Heusler AlRu₂Nb, under 6 GPa | PET-OMAD-S (machine-learned potential) | shear modulus (VRH average) 134.6 GPa | modulus of elasticity (Hill average) 343.6 GPa | elastic stiffness coefficient c11 437.2 GPa | elastic stiffness coefficient c12 165.5 GPa | elastic stiffness coefficient c44 133.8 GPa | Poisson's ratio (Voigt–Reuss–Hill average) 0.276
CuLi₂P (P6₃/mmc) | PET-OMAD-S (machine-learned potential) | shear modulus (VRH average) 46.67 GPa | modulus of elasticity (Hill average) 112.0 GPa | elastic stiffness coefficient c11 176.6 GPa | elastic stiffness coefficient c12 42.40 GPa | elastic stiffness coefficient c13 16.76 GPa | elastic stiffness coefficient c33 91.00 GPa
PtTiSi (F4̄3m) | PBEsol | shear modulus (VRH average) 74.03 GPa | modulus of elasticity (Hill average) 195.4 GPa | elastic stiffness coefficient c11 247.2 GPa | elastic stiffness coefficient c12 147.3 GPa | elastic stiffness coefficient c44 96.34 GPa
Cs₄Cl₃F (Pm3̄m) | PBEsol | shear modulus (VRH average) 7.24 GPa | modulus of elasticity (Hill average) 18.86 GPa | maximum zone-centre vibrational frequency of the computational cell 124.5 1/cm | Poisson's ratio (Voigt–Reuss–Hill average) 0.302 | longitudinal wave speed cL in a polycrystal 2.683 km s⁻¹ | polycrystalline transverse sound velocity 1.428 km s⁻¹
GaSrSiH (P3m1), -1% isotropic strain within the (0001) plane | PBEsol | shear modulus (VRH average) 46.35 GPa | modulus of elasticity (Hill average) 110.3 GPa | elastic stiffness coefficient c11 164.5 GPa | elastic stiffness coefficient c12 42.44 GPa | elastic stiffness coefficient c13 26.26 GPa | elastic stiffness coefficient c33 68.38 GPa
InAl2As2Sb (I-4m2) | PET-OMAD-S (machine-learned potential) | shear modulus (VRH average) 28.92 GPa | modulus of elasticity (Hill average) 74.13 GPa | elastic stiffness coefficient c11 103.0 GPa | elastic stiffness coefficient c12 23.19 GPa | elastic stiffness coefficient c13 43.67 GPa | elastic stiffness coefficient c33 82.01 GPa
NaCl | PBE | shear modulus (VRH average) 14.27 GPa | modulus of elasticity (Hill average) 35.67 GPa | elastic stiffness coefficient c11 47.65 GPa | elastic stiffness coefficient c12 11.84 GPa | elastic stiffness coefficient c44 12.25 GPa | maximum zone-centre vibrational frequency of the computational cell 173.3 1/cm [lab value: shear modulus = 14.7 GPa (295 K, Voigt-Reuss-Hill average of measured elastic constants), Young's modulus = 42 GPa (single crystal, whisker, along its axis), C11 = 49.47 GPa (cubic, single crystal, 298 K), C12 = 13 GPa, C44 = 12.9 GPa (single crystal, 298 K)]
KCs₃Cl₄ (Pm3̄m) | PBEsol | shear modulus (VRH average) 7.13 GPa | modulus of elasticity (Hill average) 18.51 GPa | maximum zone-centre vibrational frequency of the computational cell 123.0 1/cm | mixing enthalpy with respect to Fm3̄m KCl and Fm3̄m CsCl 24.26 meV/atom | Poisson's ratio (Voigt–Reuss–Hill average) 0.298 | longitudinal wave speed cL in a polycrystal 2.839 km s⁻¹
InScN₂ (P4/mmm), +3.6% shear deformation between [001] and [110] | PBEsol | shear modulus (VRH average) 120.8 GPa | modulus of elasticity (Hill average) 300.3 GPa | strain energy Es 6.261 meV/atom | σ_shear 4.691 GPa | Poisson's ratio (Voigt–Reuss–Hill average) 0.243
GaIrLi₂ (F4̄3m) | PET-OMAD-S (machine-learned potential) | shear modulus (VRH average) 39.34 GPa | modulus of elasticity (Hill average) 104.5 GPa | elastic stiffness coefficient c11 123.4 GPa | elastic stiffness coefficient c12 90.55 GPa | elastic stiffness coefficient c44 69.61 GPa | Poisson's ratio (Voigt–Reuss–Hill average) 0.328
MgNaSb (P4/nmm) | PET-OMAD-S (machine-learned potential) | shear modulus (VRH average) 15.32 GPa | modulus of elasticity (Hill average) 38.64 GPa | elastic stiffness coefficient c11 61.38 GPa | elastic stiffness coefficient c12 8.43 GPa | elastic stiffness coefficient c13 13.32 GPa | elastic stiffness coefficient c33 50.58 GPa
InP | PBEsol | shear modulus (VRH average) 32.43 GPa | modulus of elasticity (Hill average) 83.84 GPa | elastic stiffness coefficient c11 95.33 GPa | elastic stiffness coefficient c12 53.41 GPa | elastic stiffness coefficient c44 43.45 GPa | Poisson's ratio (Voigt–Reuss–Hill average) 0.293 [lab value: shear modulus = 33 GPa, Young's modulus = 86 GPa, C11 = 102.2 GPa (single crystal, 298 K), C12 = 56.1 GPa (298 K), C44 = 45.6 GPa, Poisson's ratio = 0.292 (isotropic average of measured elastic constants)]
L12 Pt₃Cu (Pm3̄m) | PET-OMAD-S (machine-learned potential) | shear modulus (VRH average) 74.08 GPa | modulus of elasticity (Hill average) 201.2 GPa | maximum zone-centre vibrational frequency of the computational cell 204.5 1/cm | enthalpy of mixing ΔH_mix with respect to pure Fm3̄m platinum and Fm3̄m copper -107.9 meV/atom | Poisson's ratio (Voigt–Reuss–Hill average) 0.358 | longitudinal wave speed cL in a polycrystal 4.194 km s⁻¹
Ag₃Pt (Pmmm) | PET-MAD-S 1.6 (machine-learned potential) | shear modulus (VRH average) 31.20 GPa | modulus of elasticity (Hill average) 85.52 GPa | Poisson's ratio (Voigt–Reuss–Hill average) 0.370 | longitudinal wave speed cL in a polycrystal 3.436 km s⁻¹ | polycrystalline transverse sound velocity 1.558 km s⁻¹ | Debye temperature ΘD from the average sound velocity 204.4 K
Pd₂YSi₂ (I4/mmm) | PET-OMAD-S (machine-learned potential) | shear modulus (VRH average) 52.55 GPa | modulus of elasticity (Hill average) 139.4 GPa | elastic stiffness coefficient c11 191.0 GPa | elastic stiffness coefficient c12 77.38 GPa | elastic stiffness coefficient c13 118.7 GPa | elastic stiffness coefficient c33 208.7 GPa
BeSO₄ (I4̄) | PBEsol | shear modulus (VRH average) 33.25 GPa | modulus of elasticity (Hill average) 74.36 GPa | elastic stiffness coefficient c11 81.21 GPa | elastic stiffness coefficient c12 -21.40 GPa | elastic stiffness coefficient c13 25.94 GPa
scheelite-type WPbO₄ (I4₁/a) | PET-OMAD-S (machine-learned potential) | shear modulus (VRH average) 23.04 GPa | modulus of elasticity (Hill average) 62.30 GPa | elastic stiffness coefficient c11 106.5 GPa | elastic stiffness coefficient c12 68.65 GPa | elastic stiffness coefficient c13 50.13 GPa | elastic stiffness coefficient c33 89.05 GPa
NbTiTaN₃ (I4mm) | MACE-MPA-0 (machine-learned potential) | shear modulus (VRH average) 99.13 GPa | modulus of elasticity (Hill average) 266.5 GPa | elastic stiffness coefficient c11 407.9 GPa | elastic stiffness coefficient c12 289.9 GPa | elastic stiffness coefficient c13 183.3 GPa | elastic stiffness coefficient c33 442.4 GPa
AlAgRuTi (I4̄m2) | PET-OMat-S (machine-learned potential) | shear modulus (VRH average) 28.88 GPa | modulus of elasticity (Hill average) 81.58 GPa | elastic stiffness coefficient c11 181.6 GPa | elastic stiffness coefficient c12 176.9 GPa | elastic stiffness coefficient c13 114.2 GPa | elastic stiffness coefficient c33 224.7 GPa
PdLi₂O₂ (Immm), under uniaxial strain of -0.75% in the [010] direction | PBEsol | shear modulus (VRH average) 46.77 GPa | modulus of elasticity (Hill average) 121.6 GPa | strain energy Es 0.246 meV/atom | axial stress under uniaxial loading (tensile positive) -0.975 GPa | Poisson's ratio (Voigt–Reuss–Hill average) 0.300
antifluorite K2Se (Fm-3m) | PET-OMAD-S (machine-learned potential) | shear modulus (VRH average) 7.73 GPa | modulus of elasticity (Hill average) 19.98 GPa | elastic stiffness coefficient c11 27.57 GPa | elastic stiffness coefficient c12 10.27 GPa | elastic stiffness coefficient c44 7.17 GPa | Poisson's ratio (Voigt–Reuss–Hill average) 0.292
Ga₂Pd₂La (I4/mmm) | PET-OMAD-S (machine-learned potential) (remark: doubtful: it relaxed to a cell whose proportions differ from the given one's by over 8%) | shear modulus (VRH average) 15.72 GPa | modulus of elasticity (Hill average) 44.63 GPa | elastic stiffness coefficient c11 94.90 GPa | elastic stiffness coefficient c12 88.77 GPa | elastic stiffness coefficient c13 90.44 GPa | elastic stiffness coefficient c33 113.9 GPa
GeSi₃ (P3m1) | PBEsol | shear modulus (VRH average) 58.96 GPa | modulus of elasticity (Hill average) 144.4 GPa | elastic stiffness coefficient c11 176.9 GPa | elastic stiffness coefficient c12 49.45 GPa | elastic stiffness coefficient c13 33.18 GPa
Ca3NSb (Pm-3m) | PBEsol | shear modulus (VRH average) 53.07 GPa | modulus of elasticity (Hill average) 124.0 GPa | elastic stiffness coefficient c11 134.8 GPa | elastic stiffness coefficient c12 26.13 GPa | elastic stiffness coefficient c44 52.25 GPa
Al₃NiAg (P3m1) | PET-OMat-S (machine-learned potential) | shear modulus (VRH average) 63.29 GPa | modulus of elasticity (Hill average) 159.0 GPa | elastic stiffness coefficient c11 190.3 GPa | elastic stiffness coefficient c12 72.65 GPa | elastic stiffness coefficient c13 58.04 GPa | elastic stiffness coefficient c33 219.8 GPa
TiAl (I41/amd) | PET-OMAD-S (machine-learned potential) | shear modulus (VRH average) 42.73 GPa | modulus of elasticity (Hill average) 112.9 GPa | elastic stiffness coefficient c11 140.4 GPa | elastic stiffness coefficient c12 130.2 GPa | elastic stiffness coefficient c13 55.60 GPa | elastic stiffness coefficient c33 183.0 GPa [lab value: TiAl (L1_0 (gamma), P4/mmm): Young's modulus = 176.9 GPa (polycrystal, 298 K, single-phase, composition off-stoichiometric, as extruded, tensile test); TiAl (P4/mmm): shear modulus = 66 GPa]
PdCs₂C₂ (P3̄m1) | PBEsol | shear modulus (VRH average) 13.14 GPa | modulus of elasticity (Hill average) 34.79 GPa | elastic stiffness coefficient c11 33.66 GPa | elastic stiffness coefficient c12 18.11 GPa | elastic stiffness coefficient c13 10.03 GPa | elastic stiffness coefficient c33 226.7 GPa
WVC2 (P-6m2) | SevenNet-0 (machine-learned potential) | shear modulus (VRH average) 117.2 GPa | modulus of elasticity (Hill average) 312.3 GPa | elastic stiffness coefficient c11 414.6 GPa | elastic stiffness coefficient c12 240.8 GPa | elastic stiffness coefficient c13 199.0 GPa | elastic stiffness coefficient c33 746.0 GPa
Mg₄Ba₂SbAs₃ (Cm) | PBEsol | shear modulus (VRH average) 31.91 GPa | modulus of elasticity (Hill average) 77.77 GPa | maximum zone-centre vibrational frequency of the computational cell 288.8 1/cm | mixing enthalpy with respect to P3̄m1 BaMg₂Sb₂ and P3̄m1 BaMg₂As₂ 13.46 meV/atom | Poisson's ratio (Voigt–Reuss–Hill average) 0.218 | longitudinal wave speed cL in a polycrystal 4.536 km s⁻¹
AlPS₄ (I4̄) | PET-OMat-S (machine-learned potential) | shear modulus (VRH average) 13.36 GPa | modulus of elasticity (Hill average) 32.98 GPa | elastic stiffness coefficient c11 38.97 GPa | elastic stiffness coefficient c12 0.64 GPa | elastic stiffness coefficient c13 19.94 GPa | elastic stiffness coefficient c33 34.54 GPa
ZnHgSTe (R3m) | PET-OMat-S (machine-learned potential) | shear modulus (VRH average) 19.05 GPa | modulus of elasticity (Hill average) 50.08 GPa | elastic stiffness coefficient c11 74.91 GPa | elastic stiffness coefficient c12 31.55 GPa | elastic stiffness coefficient c13 26.18 GPa | elastic stiffness coefficient c33 87.39 GPa
pyrite FeS2 (Pa-3), at 20 GPa | PET-OMAD-S (machine-learned potential) | shear modulus (VRH average) 160.3 GPa | modulus of elasticity (Hill average) 398.8 GPa | elastic stiffness coefficient c11 556.9 GPa | elastic stiffness coefficient c12 110.3 GPa | elastic stiffness coefficient c44 128.1 GPa | Poisson's ratio (Voigt–Reuss–Hill average) 0.244 [lab value: FeS2 (Pa-3) at ambient pressure: C12 = 31 GPa (single crystal, 300 K); FeS2 (pyrite, Pa-3) at ambient pressure: shear modulus = 125.8 GPa (isotropic mean value for mineral), Young's modulus = 299.9 GPa, C11 = 385.4 GPa (single crystal, 301 K), C44 = 105.2 GPa (single crystal, 298 K), Poisson's ratio = 0.15]